DFT results

Q: What does DFT (r2SCAN) give for monoclinic Sc₃SbTe₂ (C2/c, No. 15)?
A: The calculated density is 5.526 g/cc, the nearest-neighbor distance averaged over all atoms is 2.907 Å, the length of lattice vector a is 7.224 Å, the length of lattice vector b is 12.50 Å, the unit cell dimension c is 7.228 Å and the β (conventional cell) is 109.6 degrees.

Task: estimate the DFT-PBEsol result for NaFeAlH6 (P312) (+0.75% biaxial strain in the (0001) plane) (remark: doubtful).
Answer: direction-averaged hole mass mh (harmonic mean) 7.352 mₑ

Q: What does DFT (r2SCAN) give for Ti4SnSiN2 (P-6m2)?
A: The K0 is 170 GPa.

Q: What does r²SCAN+rVV10 give for hexagonal Hf₆CoSe₂ (P-62m, No. 189)?
A: The DOS within ~0.2 eV of EF is 0.479 states/eV per atom.

Q: What does hybrid DFT (HSE06) give for rhombohedral TaW₆Al (R-3m, No. 166)?
A: The C33 is 498.3 GPa, the C44 is 102.8 GPa, the VRH Poisson's ratio is 0.314, the longitudinal wave velocity of the polycrystalline aggregate is 5.102 km s⁻¹, the vt (polycrystal) is 2.659 km s⁻¹ and the elastic Debye temperature θD is 352.2 K.

Q: What does DFT-PBEsol give for orthorhombic HfTiSi₄ (F222, No. 22) (+2.4% (001) biaxial strain) (remark: doubtful)?
A: The strain-induced change in total energy is 16.30 meV atom⁻¹.

Task: estimate the BEEF-vdW result for rhombohedral MgHg₄S₂Se₃ (R3m, No. 160) (-1.5% (0001) biaxial strain).
Answer: mean atomic volume 28.7 A^3/atom

Task: estimate the hybrid DFT (HSE06) result for TaO2 (Fm-3m) (remark: doubtful: it includes the strain energy of another functional's geometry).
Answer: E_f -2.28 eV atom⁻¹

Q: What does DFT-PBEsol give for monoclinic H₄FeO₂Br₂ (C2/m, No. 12) (parallel spins)?
A: The maximum site-projected spin moment is 3.502 μ_B.

Task: estimate the DFT (r2SCAN) result for hexagonal Mn₂Co₃Si (P6₃/mmc, No. 194).
Answer: E_f -0.29 eV atom⁻¹

Q: What does DFT (LDA) give for Ruddlesden-Popper K₃Zn₂F₇?
A: The mean atomic volume is 13.6 A^3/atom.
Experiment gives it a volume of 14.60 Å³/atom (diffraction).

Q: What does DFT-PBEsol give for orthorhombic MnNi₅Ag₆ (Immm, No. 71) (with the lattice vectors of MnNi₅Zn₆)?
A: The longitudinal wave velocity of the polycrystalline aggregate is 5.752 km s⁻¹, the vt (polycrystal) is 2.209 km s⁻¹ and the elastic Debye temperature θD is 328.2 K.